- KBaFeRu3As4 (Pmm2): r2SCAN bulk modulus B 55 GPa
- Cu3InO6 (Ia-3, #206): r2SCAN ΔH_f -0.78 eV atom⁻¹
- MgSc2S4 (C2/m, #12): r2SCAN computed energy band gap 1.31 eV; vs experiment: MgSc2S4 (Fd-3m): band gap = 3.0 eV (powder, 300 K, optical)
- LaGe3N5 (P21/c, #14): r2SCAN atomic volume 13.5 Å³ per atom
- Ba3Mo2O7 (I4/mmm): r2SCAN+rVV10 ρ_calc 6.76 g/cc, ΔE vs. competing phases -3 meV per atom, E_coh 5.97 eV atom⁻¹
- Nb8Si (C2/m): r2SCAN ΔH_f -0.21 eV atom⁻¹
- Co3Si5 (I4/m, #87): r2SCAN atomic volume 11.9 Å³ per atom
- GdAl22O34 (P-1): r2SCAN ρ_calc 3.53 g/cc, ΔE vs. competing phases 62 meV per atom, E_coh 6.40 eV atom⁻¹
- Zn4CoMnGe3Te9 (Cm, #8): HSE06 atomic volume 29.0 Å³ per atom
- Na3MoO5 (I4/mmm, #139): r2SCAN+rVV10 atomic volume 14.4 Å³ per atom
- Tl(OH)3 (R-3, #148), start: r²SCAN: GW (G₀W₀@r2SCAN) computed energy band gap 2.61 eV
- NiPd2 (Immm), double counting: fixed, bands: pbesol, kelvin: 600: PBEsol+DMFT at 600 K with a fixed double counting, paramagnetic PM-state E_gap (DMFT) 0.0 eV, m*/m_DFT from DMFT 1.90, Sommerfeld constant per formula unit calculated within DMFT 33.7 mJ/(mol K²), largest dynamically screened local magnetic moment along a single axis in the paramagnetic phase (DMFT) 0.70 μB, largest unscreened (instantaneous) local moment along one axis within DMFT 1.07 μB